1. W2MoO9 in Cmmm: PET-OMat-S (machine-learned potential) volume 15.5 Å³/atom
2. Fe2Mo in P63/mmc, +3% biaxial strain in the (10-10) plane: DFT (PBEsol) (remark: doubtful) net magnetic moment 0.40 μB/atom
3. CuMnO2 in P-1: MACE-MPA-0 (machine-learned potential) volume 12.3 Å³/atom; vs experimental value: CuMnO2 (C2/m): volume = 11.38 Å³/atom (diffraction)
4. ZrNb3O8 in Cmmm: MACE-MPA-0 (machine-learned potential) bulk modulus 216 GPa
5. PtTi2 in Immm: SCAN density of states within about 0.4 eV of the Fermi level 1.370 states/eV per atom
6. AlB3N4 in Imm2: TPSS calculated band gap 3.08 eV
7. NiCu2 in Fm-3m: DFT (r2SCAN) (remark: without LO-TO splitting) highest zone-center phonon frequency 266 cm-1
8. AlHf2TaO8 in I-4: DFT (PBEsol) mean electron effective mass 1.27 m_e
9. Ga6AlSb7 in Imm2, at 1.5 GPa: DFT (r2SCAN) longest distance from Al to its first shell of neighbours 2.651 Å, change in volume -2.563 %
10. Na2ZnSiO4 (sodium zinc orthosilicate) in Pc, -1.2% biaxial strain in the (001) plane: revPBE mean electron effective mass 0.43 m_e
11. CdCoO3 in P4/mmm, at 8 GPa: revTPSS net magnetic moment 0.46 μB/atom
12. SrSm in R-3m: MACE-MPA-0 (machine-learned potential) elastic constant C44 7.73 GPa, Poisson's ratio (Hill average) 0.296, longitudinal speed of sound in a polycrystal 2.675 km/s, transverse speed of sound in a polycrystal 1.441 km/s, elastic Debye temperature 138.0 K
13. Ti2NiAl5 in P2, at 8 GPa: DFT (PBEsol) longest distance from Ti to its first shell of neighbours 2.823 Å, change in volume -6.093 %
14. GeScSbS4 in R3m: rev-vdW-DF2 formation energy -0.93 eV/atom
15. Na2Hf3Cl8 in R3m: WC hole mass (harmonic mean over directions) 1.755 m_e
16. Sn5CuO6 in Pmm2: PBE+D3(BJ) formation energy -1.19 eV/atom
17. ScBiFe2O6 in R3, no spin: WC density of states within about 0.2 eV of the Fermi level 0.826 states/eV per atom
18. HgS in P63mc, +0.75% biaxial strain in the (0001) plane: WC volume 26.2 Å³/atom; vs experimental value: unstrained HgS (F-43m): volume = 25.05 Å³/atom (diffraction)
19. hexagonal dicobalt germanide: DFT (PBE) (remark: doubtful: it includes the strain energy of another functional's geometry) formation energy 0.00 eV/atom
20. KScHf2O6 in Amm2: DFT (PBEsol) (remark: doubtful) mean electron effective mass 1.86 m_e
21. Ta6AsP5 in P-62m, +3% uniaxial strain along [0001]: WC density of states within about 0.4 eV of the Fermi level 0.307 states/eV per atom
22. RuNi2Si6 in P-3m1: DFT (r2SCAN) density of states within about 0.2 eV of the Fermi level 0.227 states/eV per atom
23. AgTaO3 (silver tantalate) in R-3c: DFT (r2SCAN) elastic Debye temperature 426.6 K
24. CsLuF4 in R-3m, on the lattice of RbLuF4: DFT (PBEsol) elastic constant C44 36.82 GPa, Poisson's ratio (Hill average) 0.354, longitudinal speed of sound in a polycrystal 4.292 km/s, transverse speed of sound in a polycrystal 2.042 km/s, elastic Debye temperature 272.2 K
25. ordered Cs0.5Na0.5PbF3 in R3: SevenNet-0 (machine-learned potential) volume 20.8 Å³/atom
26. LiRh2As in Fm-3m, at 3 GPa: DFT (PBEsol) lowest optical phonon at the zone centre (negative if imaginary) 182.5 cm⁻¹
27. Ta2Mo2SeTe7 in Pm: r2SCAN+rVV10 mean distance from the Ta site to its 8 nearest neighbours 2.857 Å
28. 4H-ZnS in P63mc: DFT (PBEsol) (remark: without LO-TO splitting) highest zone-center phonon frequency 338 cm-1; vs experimental value: ZnS (F-43m): highest zone-centre phonon = 277.5 cm⁻¹ (16 K, Raman scattering)
29. MnCoNi4Al4 in P4mm, +1% biaxial strain in the (001) plane: DFT (PBE) net magnetic moment 0.45 μB/atom
30. Ba2OI2 in Ibam: DFT (PBE) calculated smallest direct gap 3.027 eV
31. brookite titanium(IV) oxide, -3% uniaxial strain along [010]: DFT (PBE) lattice constant a 5.240 Å, lattice constant b 8.986 Å, lattice constant c 5.558 Å, density 4.054 g/cm³, mean distance to the nearest neighbour 1.884 Å, shortest distance from O to its first shell of neighbours 1.866 Å; vs experimental value: TiO2 (oP24, Pbca): a = 9.19 Å (on the paper's own axes); unstrained TiO2 (brookite, Pbca): density = 4.1 g/cm³ (specific gravity)
32. BiRuO3 in R3c: WC density of states within about 0.2 eV of the Fermi level 0.697 states/eV per atom